First-principles data

barium zirconium sulfide (Ba$_{2}$Zr$_{3}$S$_{8}$) [C2/m] by HSE06 => calculated least direct gap 2.55 eV
Ni-Sn compound Ni$_{3}$Sn$_{7}$ [Im$\bar{3}$m] by r²SCAN => volume 20.4 Å³ per atom
barium cobalt oxide (BaCoO$_{2}$) [P3$_{1}$21] by r2SCAN+U => magnetic moment 0.00 μB per atom
Bi$_{2}$Te$_{2}$Se [R$\bar{3}$m] by HSE06+D3 => formation energy -0.33 eV per atom; vs lab value: formation enthalpy -102 kJ/mol (at 298 K, by electromotive force measurements)
Ni-Ga compound Ni$_{2}$Ga$_{3}$ [P$\bar{3}$m1] by r²SCAN => bulk modulus 144 GPa
niobium chromium silicide (Nb$_{4}$Cr$_{2}$Si$_{5}$) [Ibam] by r2SCAN, with independent particles => film's extinction coefficient k at 365 nm 2.57, film's refractive index n at 365 nm 3.15
Zn$_{5}$Te$_{4}$S [Imm2], temperature: 300 by HSE06 => lattice thermal conductivity along c at 300 K by the Boltzmann equation in HSE06 7.91 W/(m K)
chalcopyrite-type ZGP by PBEsol, with the gap widened to HSE06's => electronic permittivity with the gap widened to HSE06's 10.4, static permittivity with the gap widened to HSE06's 12.0
yttrium mercury telluride (Y$_{2}$HgTe) [Cmcm] by Eliashberg theory (on r2SCAN's linear response, with PBEsol's spin-orbit correction) => product of λ and the phonons' mean square energy in r2SCAN, with any correction for spin-orbit coupling 59 meV², logarithmic mean energy of the phonons that couple 8.7 meV
In-Ga compound In$_{2}$Ga [I4/mcm] by r2SCAN+rVV10 => formation energy 0.04 eV per atom
yttrium bismuth oxide (YBiO$_{4}$) [P2/c] by r²SCAN => electronic permittivity by r2SCAN 5.54
Zn3V2O8 [Cmce] by r2SCAN0, of the electrons alone, at long wavelengths => birefringence 0.019, refractive index 1.999
BiSbTe$_{3}$ [P2$_{1}$/m], temperature: 600, bands: hse06, carriers: electrons, doping: 19 by phonons at Γ and the response to a field (r2SCAN+rVV10) => static permittivity, as AMSET was given it 90.2, polar phonon's effective energy 16 meV
β-iron monoboride [Pnma], double counting: fixed, bands: r2scan, kelvin: 600 by r2SCAN+DMFT at 600 K with a fixed double counting, paramagnetic, with an assumed rate for phonons => paramagnet's Seebeck coefficient at 600 K by DMFT 23 μV/K
Pr-Cu-Bi compound Pr$_{5}$CuBi$_{3}$ [P6$_{3}$/mcm] by r2SCAN+rVV10 => formation energy -0.86 eV per atom
Zn2WO4 [C2/c] by strained cells' stresses (r2SCAN+U) => longitudinal modulus, as AMSET was given it 153 GPa